compound  symmetry  case  theory  remark  result  expt.
Sc2GaN3  C2/m  -  LDA  doubtful: it includes the strain energy of another functional's geometry  formation energy -1.65 eV per atom  -
ordered WS1.5Se0.5  P-3m1  +2.4% (0001) biaxial strain  PBE+D3(BJ)  -  energy relative to the unstrained cell 17.51 meV/atom; mean in-plane stress, positive in tension 6.233 GPa  -
D023 Al3Zr  I4/mmm  at a pressure of 15 GPa  GGA-PBEsol  -  density of states within about 0.2 eV of the Fermi level 0.251 states/eV per atom  -
SnSb  P6/mmm  -  SCAN  -  formation energy 0.10 eV per atom  -
zinc-blende InSb  F-43m  -  rev-vdW-DF2  -  volume 36.6 Å³ per atom  volume = 33.98 Å³/atom (diffraction)
ordered HfGe0.5Si0.5O4  I-4  -  AM05  -  calculated band gap 4.47 eV  -
PbSn2Si  P-4m2  lattice fixed to that of Sn2GeSi  TPSS  doubtful  density of states within about 0.2 eV of the Fermi level 0.076 states/eV per atom  -
Al2YLaO6  Imm2  -  r²SCAN  -  shear modulus (Hill average) 122.7 GPa; Young's modulus (Hill average) 306.6 GPa; Poisson's ratio (Hill average) 0.249; longitudinal speed of sound in a polycrystal 7.861 km/s; transverse speed of sound in a polycrystal 4.545 km/s  -
SnZnLi2Se4  I-4  -1% (001) biaxial strain  optB88-vdW  -  hole mass (harmonic mean over directions) 0.427 m_e; energy relative to the unstrained cell 0.554 meV/atom; mean in-plane stress, positive in tension -0.342 GPa  -
CrZrN2  P4/mmm  -  MACE-MPA-0 (machine-learned potential)  -  formation energy -1.01 eV per atom  -
ordered Sn0.6Ge0.4  P4/mbm  uniaxial strain ε = +1% along [110]  AM05  -  calculated band gap 0.00 eV  -
TiVSi2  Pmmm  -  GGA-PBE  -  density of states within about 0.2 eV of the Fermi level 0.727 states/eV per atom; mean Fermi velocity 3.752 10⁵ m/s  -
ordered Hf0.5Zr0.5Se2  -  sheet, in-plane uniaxial ε = -1.2%, ⊥ shortest lattice translation  GGA-PBEsol  -  electron affinity 5.18 eV  -
VNb3C2  P3m1  -  r²SCAN  without LO-TO splitting  highest zone-center phonon 631 cm⁻¹  -
Ge2Si  C2/m  -0.5% (001) biaxial strain  GFN1-xTB (tight binding)  -  calculated band gap 0.28 eV  -
ordered Ge1.5Si1.5N4  P-6  -  GGA-PBEsol  doubtful  hole mass (harmonic mean over directions) 4.553 m_e  -
InYN2  R-3m  -  PET-MAD-S 1.6 (machine-learned potential)  -  lowest optical phonon at the zone centre (negative if imaginary) 118.2 cm⁻¹  -
ordered In0.5Ga0.5AlO3  Cm  [001], [010] shear strain component = +0.75%  GGA-PBEsol  -  calculated smallest direct gap 2.186 eV  -
ZrAl2BaO6  P4/mmm  -  GGA-PBEsol  -  volume 10.4 Å³ per atom  -
Na2Fe5Bi  Cmcm  -  GGA-PBE  -  magnetic moment 1.43 μB per atom  -
Ti2SnO6  C2  +1% biaxial strain in the (001) plane  r²SCAN  -  electron effective mass 1.89 electron masses  -
zincblende AlAs  -  [110], [001] shear strain component = +2.25%  GGA-PBE  -  energy relative to the unstrained cell 1.933 meV/atom; shear stress 1.166 GPa  -
ordered GaTe0.25Se0.5S0.25  P3m1  -  MACE-MPA-0+D3(BJ) (machine-learned potential)  -  lowest optical phonon at the zone centre (negative if imaginary) 20.20 cm⁻¹  -
tetragonal LaOCl  P4/nmm  -1.5% biaxial strain in the (001) plane  HSE06@PBE  -  calculated band gap 6.24 eV  -